{"formula": "trigonal AlAs₃In₃N", "sg": "P3m1", "xc": "PET-MAD-S 1.6 (machine-learned potential)", "volume [Å3/atom]": 23.4}
{"formula": "Hf3Ti5N8", "sg": "Pmmm", "case": "+1.6% uniaxial strain along [100]", "xc": "PET-OMAD-S (machine-learned potential)", "strain energy [meV atom⁻¹]": 4.132, "σ (uniaxial, tension positive) [GPa]": 7.910}
{"formula": "W2Se3S", "case": "sheet, +1.2% biaxial strain in its plane", "xc": "r2SCAN meta-GGA", "remark": "doubtful", "electron affinity (EA) [eV]": 3.82}
{"formula": "trigonal Al₄As₃B₂N₃", "sg": "P3m1", "xc": "DFT-LDA", "remark": "doubtful: it includes the strain energy of another functional's geometry", "formation energy from the elements [eV per atom]": -0.53}
{"formula": "chalcopyrite CuInSe₂", "sg": "I4̄2d", "case": "(001)-plane biaxial strain: +1%", "expt.": "unstrained CuInSe2 (I-42d): volume = 24.26 Å³/atom (diffraction)", "xc": "DFT (PBE)", "volume [Å3/atom]": 25.6}
{"formula": "cubic perovskite CaO₃V", "xc": "WC", "density of states N(E) averaged over approximately E_F ± 0.2 eV [states/eV per atom]": 0.320}
{"formula": "Cs2PdF6", "sg": "Fm-3m", "case": "+2% uniaxial strain along [111]", "xc": "WC", "remark": "doubtful", "direction-averaged hole mass m_h (harmonic mean) [m_0]": 4.243}
{"formula": "TiTaGe2Si2", "sg": "F222", "case": "-0.8% biaxial strain in the (001) plane", "xc": "DFT-LDA", "theoretical band gap E_g [eV]": 0.00}
{"formula": "monoclinic CdO₃Sn", "sg": "C2/m", "case": "uniaxially strained by +2.4% along [010], zero transverse strain", "xc": "r2SCAN meta-GGA", "strain energy [meV atom⁻¹]": 5.119, "σ (uniaxial, tension positive) [GPa]": 5.230}
{"formula": "α-quartz GeO2", "sg": "P3221", "expt.": "formation enthalpy = -131.7 kcal/mol (quartz type)", "xc": "r2SCAN+D3(BJ)", "remark": "doubtful: it includes the strain energy of another functional's geometry", "formation energy from the elements [eV per atom]": -1.74}
{"formula": "trigonal ordered In₀.₅Ga₀.₅N", "sg": "P3m1", "case": "(101̄0)-plane biaxial strain: +1%", "expt.": "In0.5Ga0.5N (alloy, wurtzite, P63mc): band gap = 1.75 eV (film, 295 K, optical absorption)", "xc": "HSE06@PBE", "theoretical band gap E_g [eV]": 1.21}
{"formula": "CuAsTe2", "sg": "R-3m", "xc": "r2SCAN meta-GGA", "volume [Å3/atom]": 23.1}